Computed values

Q: What does r2SCAN+D3(BJ) give for a Re_Mo center in 2H-molybdenum(IV) selenide (1 in 8)?
A: The theoretical widest gap in the density of states around EF is 0.724 eV and the theoretical energy of the lowest unoccupied state relative to the highest occupied state is 0.000 eV.
Measurements on undoped MoSe2 (P63/mmc) find a band gap of 1.09 eV (indirect).

Q: What does r2SCAN give for a Vac_As[0] center in aluminium arsenide (32-atom cell)?
A: The mean outward NN displacement Δr around the defect is -0.195 Å and the maximum host-atom displacement is 0.195 Å.

Q: What does PBEsol give for the C14 Mg2Y (10-10) surface (15.6 Å film)?
A: The work function φ is 3.39 eV.

Task: estimate the HSEsol result for a sheet of GeSb2S2Te2 [R3m] (1 layer) (remark: doubtful: the step to a band edge, which was taken from another method's bands, may not hold here).
Answer: ionization potential (IP) 4.56 eV

Task: estimate the PBEsol result for vacancy-ordered double perovskite cesium hexachlorotungstate(IV) (remark: doubtful: the average over energy may be far from the value at the Fermi level itself, and can even change the other way).
Answer: DOS near EF (about ±0.2 eV) 1.451 states/eV per atom

Q: What does PBEsol give for the rock-salt calcium monotelluride (001) surface (15.7 Å film)?
A: The theoretical Eg is 1.54 eV.
In experiments on bulk CaTe (Fm-3m), the optical gap is 4.1 eV.

Task: estimate the PBE result for a Ge_i[0] center in Ge5Si11 [Pm] (32-atom cell, Si-rich) (remark: doubtful: it includes the strain energy of another functional's geometry).
Answer: defect formation energy 3.79 eV

Q: What does PBEsol+D3(BJ) give for the (010) surface of MgZn3O4 [Amm2] (7.9 Å film)?
A: The EA is 5.85 eV.

Task: estimate the PET-OMat-S+D3(BJ) (machine-learned potential) result for the LuNiP (110) surface [F-43m] (4.1 Å film).
Answer: surface energy 1.60 J m⁻²

Q: What does RPBE give for the CoTi (110) surface [Pm-3m] (12.5 Å film) (remark: doubtful)?
A: The net magnetization is 0.19 μB/atom.

Q: What does r2SCAN give for HfTaNbC3 [Imm2]?
A: The unit-cell parameter a is 3.197 Å, the unit cell dimension b is 4.524 Å and the length of lattice vector c is 9.592 Å.

Q: What does PBE give for the CoCdAs (100) surface [P4/nmm] (8.0 Å film)?
A: The work function φ is 4.28 eV.